Crystal & Space group & System & Method & Remark & Result & measured \\
\hline
Y3AlO6 & Cmc21 & Cd substituting for Al, 1 in 4 & HSE06 & - & lattice parameter a 8.875 Å; length of lattice vector b 11.05 Å; length of lattice vector c 5.410 Å; average distance from the impurity site to the 4 nearest atoms 2.139 Å; volumetric strain based on volume per atom 2.151 % & - \\
HfPd$_{3}$Al$_{2}$ & #164 & $\mathrm{In_{Pd}}$ center (next to 7 Al, 1 Hf and 6 Pd), 1 out of 18 & r²SCAN+SOC & doubtful: it includes the strain energy of another functional's geometry & substitutional energy 2.09 eV & - \\
Hf5C3Sn2 & P-1 & - & PBEsol & - & electronic density of states near the Fermi level (within about 0.4 eV) 0.270 states/eV per atom & - \\
Hg3STe2 & Imm2 & (100) surface, 6.7 Å film & optPBE-vdW & - & γ$_{surf}$ 0.25 J/m^2 & - \\
γ-Si3N4 & Fd-3m & Pt substituting for Si (6-fold site), 16.7% Pt & LDA & - & computed max. energy gap near E$_{F}$ 2.180 eV; computed gap between the highest occupied and lowest unoccupied levels 2.180 eV & undoped Si3N4 (cubic spinel, Fd-3m): band gap = 4.8 eV (powder, soft X-ray absorption and emission spectroscopy) \\
NbCoGe & Pnma & (010) surface, 5.6 Å film & r2SCAN & - & electronic density of states near the Fermi level (within about 0.2 eV) 1.094 states/eV per atom & - \\
TaPt & #129 & (110) facet, 11.8 Å thin film & LDA & - & electronic density of states near the Fermi level (within about 0.2 eV) 0.645 states/eV per atom & - \\
Sn$_{3}$Ge$_{3}$S$_{4}$Te$_{2}$ & #8 & - & PET-OMat-S (machine-learned potential) & - & formation enthalpy -0.26 eV atom⁻¹ & - \\
MnCu$_{2}$Ga & #225 & (110) facet, 8.3 Å thin film & PBEsol & - & γ$_{surf}$ 1.59 J/m^2 & - \\
KTiS2 & R3m & neutral K vacancy, 28-atom cell & r2SCAN & - & mean radial displacement of the defect's first coordination shell (positive outward) 0.010 Å; maximum atomic displacement in the host lattice 0.140 Å & - \\
TiCoAl & #63 & (110) facet, 10.9 Å thin film & PBEsol & - & electronic density of states near the Fermi level (within about 0.2 eV) 0.924 states/eV per atom & - \\
SnSi$_{10}$C & #6 & $\mathrm{V_{Si}}^{0}$ center (site 1 of 10), 48-atom supercell & HSE06 & doubtful & total spin magnetic moment of the cell 0.000 μB; highest spin magnetic moment among all atomic sites 0.000 μB & - \\